Simulation summary

B2 MgAu [Pm-3m] | r2SCAN+rVV10 | mean atomic volume: 17.3 Å³/atom; vs expt.: volume 17.48 Å³/atom (diffraction)